DFT results

compound; space group; system; functional; remark; result; observed
rhombohedral N8 Si3 Zr3; R3; -; TPSS; -; hole effective mass (harmonic mean over directions) 1.498 mₑ; -
hexagonal Al1 In1 O3; P6_3/mmc; +1% uniaxial strain along [0001], other dimensions held; DFT (PBEsol); -; calculated direct band gap 2.521 eV; -
tetragonal ordered BaZr0.5Ti0.5O3; P4/mmm; +3% uniaxial strain along [110]; DFT (PBEsol); -; "cell parameter a 5.824 angstrom; length of lattice vector c 4.076 angstrom; density ρ 6.126 g/cc; nearest-neighbor distance averaged over all atoms 2.181 angstrom; minimum first-shell distance around Ti 1.956 angstrom; maximum distance from Ti to its first-shell neighbors 2.043 angstrom"; -
monoclinic Pd1 Pt1 Si2; P2_1/m; -; PET-OMat-S (machine-learned potential); -; bulk modulus 157 GPa; -
monoclinic Pt2 Se8 Sn1 Ta1; P2/m; -; vdW-DF-C09; -; calculated energy gap 0.00 eV; -
monoclinic Al1 In1 S3; Cm; -1% uniaxial strain along [010]; PBE+D3(BJ); -; "softest optical mode frequency at q = 0 (negative if unstable) 47.35 cm-1; ⟨ε∞⟩ 6.788; direction-averaged n(0) 2.605"; -
orthorhombic Al2 As2 In1 Sb1; Imm2; -0.8% uniaxial strain along [010]; hybrid DFT (HSE06); -; calculated direct band gap 1.417 eV; -
rhombohedral ordered Rb2S0.5Te0.5; R-3m; -; DFT (PBE); -; average volume per atom 46.4 Å³/atom; -
cubic Ge2 O6 Sn1 Zr1; Fm-3m; -; LDA (VWN); -; calculated energy gap 1.56 eV; -
orthorhombic As2 Cd1 Pb2; Cmc2_1; +1.5% shear strain between [100] and [001]; DFT (PBE); -; calculated direct band gap 0.535 eV; -
tetragonal Ba1 O9 Sn3 Sr2; P4/mmm; -; DFT-LDA; -; heat of formation -2.62 eV atom⁻¹; -
NaGaSSe; -; sheet, on the lattice of InGaSSe; DFT (PBEsol); -; "nearest-neighbor distance averaged over all atoms 2.577 angstrom; distance between the outermost atomic planes 5.783 angstrom; average Na-site bond length (4 nearest neighbors) 2.768 angstrom"; -
orthorhombic Co1 Fe2 Ir1; Cmmm; -; DFT-LDA; -; net magnetization 1.77 μB per atom; -
cubic Bi2 Cs1; Fd-3m; -; PET-OMAD-S (machine-learned potential); -; bulk modulus 30 GPa; -
tetragonal perovskite PbVO3; -; +2.25% biaxial strain in the (001) plane, other dimensions held; DFT (r2SCAN); -; "largest single-site spin moment (m_max) 1.001 μ_B; energy relative to the unstrained structure 10.20 meV per atom; average of the two in-plane principal stresses (tension taken as positive) 5.460 GPa"; -
trigonal ordered Hf0.5Zr0.5Se2; P-3m1; +1.5% biaxial strain in the (0001) plane; PBE+D3(BJ); -; "cell parameter a 3.784 angstrom; length of lattice vector c 12.04 angstrom; density ρ 6.514 g/cc; nearest-neighbor distance averaged over all atoms 2.688 angstrom; minimum first-shell distance around Zr 2.695 angstrom; maximum distance from Zr to its first-shell neighbors 2.695 angstrom"; -
monoclinic ordered GeS0.25Se0.75; Pm; -0.5% uniaxial strain along [010]; HSE06@PBE; doubtful: the step to a band edge, which was taken from another method's bands, may not hold here; calculated energy gap 1.32 eV; GeS0.25Se0.75 (alloy, Pnma): band gap = 1.27 eV (nanostructure, diffuse reflectance)
rhombohedral Al2 Bi1 O6 Sc1; R3; -; B3LYP; -; calculated direct band gap 4.719 eV; -
hexagonal close-packed Ni; -; spins alternating (11-20) planes; vdW-DF-cx; -; largest single-site spin moment (m_max) 0.000 μ_B; Ni (Fm-3m): ordered moment = 0.6 μB (for Ni, reduced to saturation at 0 K)
trigonal C1 N1 Ta1 V1; P3m1; -; DFT (PBE); -; average volume per atom 10.1 Å³/atom; -
InAlSb2; P3m1; -; r2SCAN+D3(BJ); -; ΘD (elastic) 241.5 K; -
trigonal B1 Ga2 In1 N4; P3m1; at 4 GPa; DFT (r2SCAN); -; relative change in volume ΔV/V0 -2.042 %; -
WNbC; R3m; -; PET-MAD-S 1.6 (machine-learned potential); -; heat of formation -0.30 eV atom⁻¹; -
diamond cubic Si; Fd-3m; -; DFT (PBE); -; calculated energy gap 0.58 eV; band gap = 1.1 eV (diamond cubic)